Calculated properties

titanium tungsten oxide (TiWO5) in Amm2, uniaxial [010] strain of +0.8% | LDA | longest distance from W to its first shell of neighbours 1.983 Å | mean transverse strain -0.218 %
tungsten molybdenum telluride (WMoTe4) in P-6m2 | rev-vdW-DF2 | lattice constant a 3.535 Å | lattice constant c 14.09 Å | density 8.607 g/cm³ | mean distance to the nearest neighbour 2.734 Å | shortest distance from Mo to its first shell of neighbours 2.731 Å | longest distance from Mo to its first shell of neighbours 2.731 Å
tungsten niobium carbide (WNb2C3) in P-3m1, (0001) in-plane biaxial strain of -1% | PET-OMAD-S (machine-learned potential) | energy relative to the unstrained cell 2.519 meV/atom | mean in-plane stress, positive in tension -3.793 GPa
rubidium manganese iron fluoride (RbMnFeF6) in C2/c | PBE+U | largest spin moment on one atom 4.660 μB
titanium orthosilicate (TiSiO4) in P2 | rigid-ion Morse (force field) | volume 16.4 Å³/atom
B2NSb in R3m | PET-MAD-S 1.6 (machine-learned potential) | volume 12.4 Å³/atom
intermetallic RbTl2Bi in Fm-3m, (001) in-plane biaxial strain of +0.8% | PW91 | density of states within about 0.2 eV of the Fermi level 0.180 states/eV per atom | mean Fermi velocity 5.607 10⁵ m/s
cubic Heusler GaMnNi2, uniaxial [111] strain of -1.5% | PBE | density of states within about 0.2 eV of the Fermi level 0.674 states/eV per atom | mean Fermi velocity 4.214 10⁵ m/s | spin polarisation near the Fermi level -33.04 % | largest spin moment on one atom 3.188 μB; vs lab value: GaMnNi2 (Fm-3m): ordered moment = 2.27 μB (for Mn, 230 K, Mn on Mn site)
MgZnO2 in Pm, +1% biaxial strain in the (010) plane | PBEsol | hole mass (harmonic mean over directions) 0.864 m_e | energy relative to the unstrained cell 1.187 meV/atom | mean in-plane stress, positive in tension 1.785 GPa
lithium bismuth niobium oxide (Li2BiNbO6) in R-3 | PBE0 | computed band gap 3.57 eV
SnGe in P63mc, at 0.5 GPa | PBEsol | change in volume -0.928 %
tin cadmium telluride (SnCd2Te3) in I4/mmm | PBE | volume 29.7 Å³/atom
indium aluminum antimonide (In3AlSb4) in R3m | PBEsol | density 5.357 g/cm³ | mean distance to the nearest neighbour 2.761 Å | lattice constant a 4.551 Å | lattice constant c 44.52 Å | mean distance from the Sb site to its 4 nearest neighbours 2.786 Å
double perovskite MoVSr2O6 | PBEsol (remark: not the ground state; doubtful) | density of states within about 0.2 eV of the Fermi level 0.348 states/eV per atom | shear modulus (Hill average) 102.7 GPa | Young's modulus (Hill average) 262.9 GPa | elastic constant C11 360.9 GPa | elastic constant C12 119.2 GPa | elastic constant C44 92.04 GPa
Pb2AlNbO6 in P4/mmm | PBE | volume 12.5 Å³/atom
GaS, sheet, -1.2% biaxial strain in its plane | WC | lowest optical phonon at the zone centre (negative if imaginary) 68.00 cm⁻¹
lithium carbide (LiC) in Immm, (001) biaxial strain, ε∥ = +2%, ε⊥ = 0 | GLLB-SC | computed smallest direct gap 6.198 eV
In2SrSbP in P63mc, uniaxial [0001] strain of +1.5% | rev-vdW-DF2 | volume 31.2 Å³/atom
intermetallic CoNiAl2 in P4/mmm | MS2 (remark: doubtful: it includes the strain energy of another functional's geometry) | energy of formation -0.67 eV/atom
CuZr in Pm-3m, -1% biaxial strain in the (111) plane | r2SCAN (remark: doubtful: the average over energy may be far from the value at the Fermi level itself, and can even change the other way) | density of states within about 0.2 eV of the Fermi level 1.350 states/eV per atom
magnesium cadmium telluride (Mg2Cd3Te5) in R3m, uniaxial [0001] strain of -1% | r2SCAN | hole mass (harmonic mean over directions) 0.312 m_e | energy relative to the unstrained cell 0.611 meV/atom | uniaxial stress, positive in tension -0.499 GPa
yttrium tantalum niobium oxide (Y2TaNbO8) in C2 | r2SCAN | lattice constant a 7.029 Å | lattice constant b 10.98 Å | lattice constant c 5.076 Å | density 6.523 g/cm³ | mean distance to the nearest neighbour 1.959 Å | β of the conventional cell 131.1 °
tin(II) oxide (SnO), 2D slab, uniaxial ε = +4.8% along the shortest lattice translation | HSEsol | ionization energy 6.00 eV
vanadium tantalum niobium oxide (V2TaNbO8) in C2/m, (100) in-plane biaxial strain of -3% | LDA | longest distance from O to its first shell of neighbours 1.999 Å | strain normal to the (100) plane 3.635 %
scandium sesquioxide (Sc2O3) in P-3m1, uniaxial [11-20] strain of +2.4% | PBEsol | volume 10.9 Å³/atom; vs lab value: unstrained Sc2O3 (Ia-3): volume = 11.89 Å³/atom (296 K, diffraction)
Hf3Si3N8 in C2 | MACE-MPA-0 (machine-learned potential) | volume 11.8 Å³/atom
cubic cadmium difluoride, (001) in-plane biaxial strain of -2.4% | PBE | computed band gap 2.94 eV; vs lab value: unstrained CdF2 (Fm-3m): band gap = 8.0 eV (approximate)
magnesium cobalt oxide (MgCoO2) in Pmmm, (100) in-plane biaxial strain of -1% | LDA | net moment 0.00 μB/atom
cubic zirconium(IV) oxide in Fm-3m, under 3 GPa pressure | PBE+SOC | volume 11.0 Å³/atom; vs lab value: ZrO2 (Fm-3m) at ambient pressure: volume = 11.34 Å³/atom (diffraction)
cubic zirconium(III) nitride | PET-OMAD-S (machine-learned potential) | volume 11.8 Å³/atom; vs lab value: volume = 11.99 Å³/atom (diffraction)
chromic anhydride (CrO3) in Ama2, uniaxial [001] strain of -1.5% | HSE06 (remark: doubtful: the step to a band edge, which was taken from another method's bands, may not hold here) | computed smallest direct gap 3.323 eV; vs lab value: unstrained CrO3 (Ama2): optical gap = 2.0 eV
tantalum niobium carbide (Ta2NbC3) in Immm, under +5.4% shear between [100] and [010] | LDA | density of states within about 0.2 eV of the Fermi level 0.308 states/eV per atom | energy relative to the unstrained cell 17.88 meV/atom | shear stress 9.958 GPa